Calculated properties

SnSi11 [R3], on the lattice of GeSi11 by LDA -> average distance from each atom to its closest neighbor 2.322 Å, mean bond length between the Sn site and its 4 nearest neighbours 2.503 Å
ordered In0.5Ga0.5As [#1] by PET-OMAD-S (machine-learned potential) -> total energy with respect to the C2-ordered phase 0.329 meV/atom
GaCu2Ag [#123], +3% biaxial strain in the (001) plane by r²SCAN+D4 -> electronic DOS in a window of about ±0.2 eV centered on the Fermi energy 0.266 states/eV per atom, average Fermi velocity 10.96 10⁵ m/s
TiZrBa2O6 [#25] by HSE06 -> calculated E_gap 3.86 eV [experiment: TiZrBa2O6 (alloy, Pm-3m): band gap = 3.3 eV (diffuse reflectance)]
Co2FeMn [#44], -2.4% biaxial strain in the (001) plane by PET-OMat-S (machine-learned potential) -> mean atomic volume 11.2 Å³ per atom
tantalum(V) oxide [#65], +2.4% biaxial strain in the (010) plane by PBEsol -> hole effective mass (harmonic mean over directions) 2.381 m0, E(ε) − E(0) 24.18 meV/atom, mean in-plane stress σ∥ (positive = tensile) 11.51 GPa
L12 lanthanum tristannide [#221] by r2SCAN -> mean atomic volume 27.7 Å³ per atom [experiment: volume = 27.34 Å³/atom (diffraction)]
ZrMoCN [#123] by PBEsol -> elastic modulus C13 110.1 GPa, elastic modulus C33 559.7 GPa, elastic modulus C44 121.6 GPa, VRH Poisson's ratio 0.253, aggregate compressional wave velocity VP 8.164 km s⁻¹, speed of sound (shear waves, polycrystal) 4.694 km s⁻¹
GeBi2Ga2Se7 [#164] by PET-OMAD-S (machine-learned potential) (remark: doubtful: it includes the strain energy of another functional's geometry) -> E_f -0.33 eV per atom
Al2EuSi2 [#164], +1.5% uniaxial strain along [0001], other dimensions held by r2SCAN -> total magnetic moment per atom 1.38 μB/atom [experiment: unstrained Al2EuSi2 (P-3m1): saturation moment per atom = 1.4 μB (single crystal, in a saturating field, 2 K, SQUID magnetisation)]
NiCoMn2 [#47] by LDA (remark: doubtful: it includes the strain energy of another functional's geometry) -> E_f 0.00 eV per atom
MnCo2Fe3 [#164] by MACE-MPA-0 (machine-learned potential) -> Hill shear modulus 85.85 GPa, Young's modulus (Voigt–Reuss–Hill average) 219.9 GPa, elastic modulus C11 320.2 GPa, elastic modulus C12 107.9 GPa, elastic modulus C13 72.82 GPa, elastic modulus C33 356.8 GPa
SnHfSi2O8 [#119] by PBE -> me* 0.42 m0
Ti3B2Si [#194], +1.6% biaxial strain in the (0001) plane by PBE -> unit-cell parameter a 3.198 Å, lattice parameter c 18.14 Å, theoretical density 3.995 g/cm³, average distance from each atom to its closest neighbor 2.308 Å, shortest Si–neighbor distance in the first coordination shell 2.698 Å, maximum first-shell bond length around silicon 2.698 Å
Ni6Pt3Fe2Mn [#25] by PET-OMat-S (machine-learned potential) -> E_f -0.20 eV per atom
EuPb3 [P4/mmm] by PBEsol -> total magnetic moment per atom 0.00 μB/atom
ordered Sn0.5Si0.5O2 [#3], -0.8% biaxial strain in the (100) plane by PBE+D3(BJ) -> mean atomic volume 13.6 Å³ per atom
Ru2IrNi [P3m1] by r2SCAN -> electronic DOS in a window of about ±0.2 eV centered on the Fermi energy 0.986 states/eV per atom
Ga5YN6 [#12] by PET-OMat-S (machine-learned potential) -> lowest zone-centre optic mode frequency (negative when imaginary) -104.8 1/cm
Al2InPAs2 [#44] by PET-MAD-S 1.6 (machine-learned potential) -> E_f -0.56 eV per atom
ordered CsCl0.5Br0.5 [#225] by SevenNet-l3i5 (machine-learned potential) (remark: without LO-TO splitting) -> highest Γ-point phonon frequency 86 1/cm
ordered W0.5Mo0.5N [#25], +6.75% shear strain between [010] and [100] by PBEsol -> average distance from each atom to its closest neighbor 2.115 Å, shortest W–neighbor distance in the first coordination shell 2.114 Å, maximum first-shell bond length around tungsten 2.240 Å
Al8CuNi6Pt [#47], -1.5% uniaxial strain along [001], other dimensions held by PBE -> electronic DOS in a window of about ±0.4 eV centered on the Fermi energy 0.346 states/eV per atom
MgScSe2I [I-4m2], +1.5% shear strain between [001] and [100] by HSE06 -> calculated E_gap 2.68 eV